DFT results

At the MACE-MPA-0 (machine-learned potential) level, SrGeCO (P3m1, #156) shows a V/N of 19.4 Å3/atom.
At the SevenNet-0 (machine-learned potential) level, GaAlN2 (R3m) (R3m order with 25% unlike pairs) shows a V/N of 11.2 Å3/atom.
At the r2SCAN+rVV10 level, Pb3S2Te (I4/mmm, #139) (-1% [001] uniaxial strain) shows a V/N of 28.8 Å3/atom.
According to GFN1-xTB (tight binding), SnGe (Pmma) (+1.6% uniaxial strain along [100]) has a V/N of 28.4 Å3/atom.
Measurements on GaAs (F-43m) find a volume of 22.59 Å³/atom (diffraction). At the r²SCAN level, wurtzite gallium arsenide shows a V/N of 22.8 Å3/atom.
According to MACE-MPA-0 (machine-learned potential), Sr2TiSnO6 (I4/m, #87) has a V/N of 12.9 Å3/atom.
According to GGA-PBE, LiCrC2O6 (R32, #155) has a V/N of 10.1 Å3/atom.
At the GFN1-xTB (tight binding) level, Al3InP4 (P-43m, #215) (ε_biax = -0.5% in the (001) plane) shows a V/N of 22.6 Å3/atom.
According to GGA-PBE, InGa2AlO6 (R3, #146) has a V/N of 10.4 Å3/atom.
As measured, unstrained InN (P63mc) has a volume of 15.39 Å³/atom (diffraction). At the r²SCAN level, wurtzite indium nitride (P63mc, #186) (+3% [0001] uniaxial strain) shows a V/N of 15.9 Å3/atom.
At the MACE-MPA-0 (machine-learned potential) level, Pb3ZrTi2O9 (P4mm, #99) shows a V/N of 14.7 Å3/atom.
Experimentally, unstrained MnB2 (P6/mmm) has a volume of 7.93 Å³/atom (diffraction). According to AM05, manganese diboride (MnB2) (P6/mmm, #191) (ε_biax = +3% in the (0001) plane) has a V/N of 7.7 Å3/atom.
According to r2SCAN+D3(BJ), Ga4SeTe5 (Cm, #8) (under an applied pressure of 4 GPa) has a V/N of 24.6 Å3/atom.
According to PBE+D3(BJ), InGaSe2 (P3m1) has a V/N of 26.9 Å3/atom.
In experiments on unstrained RbNiCl3 (P63/mmc), the volume is 24.74 Å³/atom (diffraction). According to PET-OMat-S+D3(BJ) (machine-learned potential), rubidium nickel chloride (RbNiCl3) (P63/mmc, #194) (+1% [0001] uniaxial strain) has a V/N of 24.2 Å3/atom.
According to PBE+D3(BJ), WMoSe4 (Pmmn, #59) (-1.5% [001] uniaxial strain) has a V/N of 19.6 Å3/atom.
According to PBE+U, Co2ZrO4 (P41) has a V/N of 12.1 Å3/atom.
According to PET-OMat-S (machine-learned potential), Cd3PSb (Pmm2, #25) (ε_biax = +0.5% in the (001) plane) has a V/N of 28.1 Å3/atom.
Experiment gives LiF (Fm-3m) a volume of 8.17 Å³/atom (diffraction). At the GGA-PBE level, wurtzite lithium fluoride shows a V/N of 10.3 Å3/atom.
According to PET-MAD-S 1.6 (machine-learned potential), BaCaTi2O6 (I-42m) has a V/N of 12.0 Å3/atom.
At the GFN1-xTB (tight binding) level, GaAl3PAs3 (Cm, #8) (-0.8% [010] uniaxial strain) shows a V/N of 21.9 Å3/atom.
According to r²SCAN, Hf3C2 (P63/mmc) has a V/N of 15.1 Å3/atom.
Experiment gives GeO2 (P42/mnm) at ambient pressure a volume of 9.26 Å³/atom (diffraction). According to PET-OMAD-S (machine-learned potential), GeO2 (P6222) (at 6 GPa) has a V/N of 15.4 Å3/atom.
At the GGA-PBE level, SnSi3O8 (C2/m) (+2% uniaxial strain along [010]) shows a V/N of 9.1 Å3/atom.
At the GGA-PBEsol level, AgAlAs2P2 (C2, #5) shows a V/N of 20.4 Å3/atom.
In the lab, unstrained GaN (P63mc) shows a volume of 11.52 Å³/atom (diffraction). According to PET-MAD-S 1.6 (machine-learned potential), beta-gallium nitride (ε_biax = +1% in the (001) plane) has a V/N of 11.5 Å3/atom.
In experiments on Sc2FeIr5B2 (P4/mbm), the volume is 13.30 Å³/atom (diffraction). According to GGA-PBE, Sc2FeIr5B2 (P4/mbm, #127) has a V/N of 13.5 Å3/atom.
When SiO2 (P3221) is measured, the volume is 12.58 Å³/atom (298 K, diffraction). At the PET-OMAD-S (machine-learned potential) level, β-cristobalite silica (I-42d, #122) shows a V/N of 15.2 Å3/atom.
According to PET-OMat-S (machine-learned potential), BaSnN2C2S2Cl2 (Pm, #6) (ε_biax = -0.8% in the (001) plane) has a V/N of 23.6 Å3/atom.
In experiments on Ni (Fm-3m), the volume is 10.94 Å³/atom (diffraction). At the r²SCAN level, body-centered cubic nickel shows a V/N of 10.6 Å3/atom.
When Li2MgTl (Fm-3m) is measured, the volume is 19.68 Å³/atom (diffraction). According to SCAN, Li2MgTl (Fm-3m) has a V/N of 18.0 Å3/atom.
According to GGA-PBEsol, GaAl2Sb2As (Cm) has a V/N of 26.8 Å3/atom.